compound	symmetry	case	functional	remark	result	observed
Sr3Sc2O7	I4/mmm	-	r2SCAN	-	softest optical mode frequency at q = 0 (negative if unstable) 59.03 1/cm	-
SiCl4	I-42m	-	GLLB-SC	-	computed smallest direct gap 9.729 eV	-
NiCu2Al	P4/mmm	-	HSE06	-	formation enthalpy -0.28 eV/atom	-
Al3As2Sb	P3m1	-	PBEsol	-	computed smallest direct gap 0.670 eV	-
Ga2BP3	P3m1	-	PET-OMat-S (machine-learned potential)	without LO-TO splitting	highest-frequency Γ mode without LO–TO splitting 710 1/cm	-
Ba2CuAgCd2S5	Cm	+2.25% equibiaxial strain in (001), other strain components zero	PBEsol	-	energy difference ΔE with respect to the unstrained lattice 8.840 meV/atom; average in-plane stress (tensile positive) 2.633 GPa	-
Zn2TeS	P1	-	HSE06+D3(BJ)	-	computed band gap 2.01 eV	ZnS0.5Te0.5 (alloy): band gap 2.36 eV
TiNbO4	Cmmm	-	MACE-MPA-0 (machine-learned potential)	-	cell volume per atom 11.5 Å^3/atom	-
La3Mg2Ga	P-3m1	cell parameters taken from La3In2Ga	r2SCAN	-	D(E) averaged from about 0.2 eV below to about 0.2 eV above EF 0.980 states/eV per atom	-
BaAgBi	P6_3/mmc	-	LDA	-	cell volume per atom 30.9 Å^3/atom	volume 32.17 Å³/atom (293 K, diffraction)
Ag2CuSiTe4	I-42m	-	PBEsol	-	D(E) averaged from about 0.2 eV below to about 0.2 eV above EF 0.471 states/eV per atom	-
MgGa2O4	Cmcm	on the lattice of MgAl2O4	PBEsol	-	softest optical mode frequency at q = 0 (negative if unstable) 72.92 1/cm; average high-frequency dielectric constant 3.973; polarization-averaged long-wavelength refractive index 1.993	unstrained MgGa2O4 (spinel, Fd-3m): refractive index 1.88 (single crystal, at 600 nm, ellipsometry)
α-VIr	Cmmm	uniaxial strain ε = -0.5% along [100]	r2SCAN	-	maximum distance from Ir to its first-shell neighbors 2.926 Å; mean ε_trans 0.171 %	-
BaSrO4	Pmmm	1 + 1 superlattice	DD-r²SCANH	-	computed band gap 5.48 eV	-
Rb2Li2Cd2Se3S	C2	-	PBEsol	-	cell volume per atom 25.5 Å^3/atom	-
HgCd3Te4	Pmm2	-	r2SCAN	-	softest optical mode frequency at q = 0 (negative if unstable) 22.52 1/cm; Tr(κL)/3 at 300 K 1.682 W m⁻¹ K⁻¹; mean phonon thermal conductivity κph at 300 K, excluding phonon-isotope scattering 1.690 W m⁻¹ K⁻¹	-
Al2P	P-3m1	-	HSE06	without LO-TO splitting	highest-frequency Γ mode without LO–TO splitting 376 1/cm	-
GaAl3N3P	Amm2	-	LDA	doubtful: it includes the strain energy of another functional's geometry	formation enthalpy -1.15 eV/atom	-
WReS3Te	P3m1	-	r²SCAN+rVV10	-	cell volume per atom 19.4 Å^3/atom	-
Mg3BN3	P63/mmc	-3% biaxial strain in the (0001) plane	HSE06	-	strain component in the direction normal to (0001) 1.446 %	-
AgGeSeS2	C2/m	-	r²SCAN+D3(BJ)	-	D(E) averaged from about 0.2 eV below to about 0.2 eV above EF 0.595 states/eV per atom	-
CaPbHf2O6	Imm2	ε_biax = +2% in the (100) plane	PBEsol	-	cell volume per atom 13.6 Å^3/atom	-
CsRbHCl	R3m	+1.6% equibiaxial strain in (0001), other strain components zero	HSE06	without LO-TO splitting	highest-frequency Γ mode without LO–TO splitting 520 1/cm	-
chalcopyrite CuBSe2	-	ε_biax = -1.5% in the (100) plane	LDA	-	computed smallest direct gap 1.234 eV	-